We ran rVV10 on gold at the platinum position in PtN2O2 [R-3m, no. 166] (1 of 7 replaced) (remark: doubtful: the cell isn't fully relaxed) and found that its computed max. energy gap near EF is 0.543 eV and its computed gap between the highest occupied and lowest unoccupied levels is 0.000 eV.
We ran r2SCAN on the (010) face of InGaPSb [Cm, no. 8] (6.3 Å thin film) and found that its E_vac − E_VBM is 5.2 eV.
We ran sX-LDA on Pb4SSeTe2 [Cm, no. 8] and found that its computed VBM–CBM gap is 0.6 eV.
When Ta3Ru4Al [R-3m, no. 166] is calculated with MACE-MPA-0 (machine-learned potential), the enthalpy of formation is -0.5 eV atom⁻¹.
We ran PBEsol on the (110) surface of CaLaZnIn [F-43m] (10.7 Å film) and found that its E_surf is 0.8 J/m2.
We ran HSEsol on the (10-10) face of Y3NiIn5 [P-62m, no. 189] (6.4 Å thin film) and found that its vacuum work function is 3.8 eV.
When a thin film exposing the (100) face of Pd5Au7 (approximately 13 Å in thickness, {10-12}-oriented in the parent hexagonal frame, cadmium in place of the outermost gold) is calculated with HISS, the vacuum work function is 4.8 eV.
When Ge substituting for As in BaCaAs2 [P-6m2] (1 in 16) is calculated with PBEsol+D3 (remark: doubtful: the moment doesn't fit the electron count, so bands are partly filled on this k-mesh), the total magnetic moment per cell is 0.889 μB and the highest spin moment of any atom is 0.335 μB.
We ran HSE06 on nitrogen at the carbon position (site 3 of 4) in Si2C (disilicon carbide) [Cm, no. 8] (doped with 12.5% nitrogen) and found that its density of states N(E) averaged over approximately EF ± 0.4 eV is 0.077 states/eV per atom.
We ran r2SCAN+rVV10 on a neutral Co-on-Ge antisite (site 3 of 3) in Co8Ge5Si3 [R3] (32-atom cell, from the pure elements) and found that its E_f is 0.5 eV.
We ran r2SCAN on Rb2CaZn2S4 [C2/m, no. 12] and found that its bulk modulus K is 33 GPa.
When a neutral V-on-Hf antisite (site 1 of 2) in Hf4VC5 [I4/mmm] (50-atom cell, from the pure elements) is calculated with HSE06 (remark: doubtful: it includes the strain energy of another functional's geometry), the E_f is 1.0 eV.
When the (010) surface of V5Si [Cmmm] (12.2 Å film) is calculated with optB88-vdW, the density of states N(E) averaged over approximately EF ± 0.2 eV is 1.244 states/eV per atom.
When Nb2Cu [I4/mcm, no. 140] is calculated with r2SCAN, the unit-cell parameter a is 6.304 Å, the length of lattice vector c is 4.836 Å, the calculated density is 8.618 g/cm^3, the average nearest-neighbor distance ⟨dNN⟩ is 2.588 Å and the minimum nearest-neighbour distance is 2.418 Å.
When the (10-11) face of Co2Sb3 [R-3c, no. 167] (7.9 Å thin film) is calculated with r2SCAN+rVV10, the density of states N(E) averaged over approximately EF ± 0.2 eV is 0.857 states/eV per atom.
We ran HSE06 on the (0001) surface of Na2Li2PbSb2 [R-3m] (8.4 Å film) and found that its computed Eg^dir is 1.255 eV.
We ran r2SCAN on a thin film exposing the (001) face of Rh2Ni3 (thickness ≈ 13 Å, indexed as {110} in the underlying cubic cell, Co substituted for the outermost Ni) and found that its computed VBM–CBM gap is 0.0 eV.
When the (11-20) face of BaSc2S3 [P-3m1, no. 164] (5.7 Å thin film) is calculated with PBEsol, the computed VBM–CBM gap is 0.0 eV.
We ran HSE06 on sodium at the titanium position in L12 TiPd3 (1 of 8 replaced) (remark: doubtful) and found that its density of states N(E) averaged over approximately EF ± 0.4 eV is 0.168 states/eV per atom.
We ran PBEsol+DMFT on a thin film exposing the (10-10) face of Sc6MnAs2 (with a thickness of about 12 Å, orientation given in the ordered crystal's own axes) and found that its long-time d-shell moment in the paramagnet (maximum over sites) is 0.266 μB, its maximum instantaneous local moment of a d shell is 2.059 μB and its quasiparticle mass enhancement factor m*/mb is 1.044.
When the (001) face of Pt4NiCu4 [I4/mmm, no. 139] (7.3 Å thin film) is calculated with PBEsol, the vacuum work function is 5.2 eV.
When the (110) surface of MgPtAs [F-43m] (6.4 Å film) is calculated with r2SCAN, the E_surf is 1.0 J/m2.
We ran PBEsol on a neutral silicon-site vacancy (next to 4 Ge) in ordered Sn0.125Ge0.75Si0.125 [Cm, no. 8] (48-atom supercell) (remark: doubtful: it relaxed to a cell whose proportions differ from the given one's by over 8%) and found that its density of states N(E) averaged over approximately EF ± 0.4 eV is 0.155 states/eV per atom.
When the (110) surface of CoCr2Se4 [C2/m] (6.8 Å film) is calculated with PBEsol (remark: doubtful), the vacuum work function is 4.9 eV.
We ran HISS on a 2D sheet of 14H-lead iodide [P3m1, no. 156] (2L) and found that its computed Eg^dir is 3.426 eV. In the lab, PbI2 (R-3m) shows a band gap of 2.8 eV (film, 2 layers, scanning tunnelling spectroscopy).
We ran r2SCAN+rVV10 on Bi substituting for Ti in LiNbO3-type ZnTiO3 [R3c] (1 in 8) and found that its total magnetic moment per cell is 1 μB and its highest spin moment of any atom is 0.142 μB.
When Zr2PtGe2 [C2/m] is calculated with r2SCAN, the average volume per atom is 18 Å³/atom.
We ran PBEsol on VPdS2 [P-6m2, no. 187] (remark: without LO-TO splitting) and found that its maximum zone-center phonon frequency (no LO-TO splitting) is 541 cm⁻¹.
We ran PET-MAD-S 1.6 (machine-learned potential) on TaNbWRu [F-43m, no. 216] and found that its enthalpy of formation is -0.2 eV atom⁻¹.
When the (001) face of CaIrGaAl [C2/m, no. 12] (7.1 Å thin film) is calculated with PBEsol, the vacuum work function is 4.0 eV.
We ran MEAM (force field) on V2Pt3 [I4/mmm, no. 139] (remark: without LO-TO splitting) and found that its maximum zone-center phonon frequency (no LO-TO splitting) is 411 cm⁻¹.
When LiN3 (lithium azide) [C2/m, no. 12] is calculated with r2SCAN+D3(BJ), the computed max. energy gap near EF is 4.123 eV and the computed gap between the highest occupied and lowest unoccupied levels is 4.123 eV.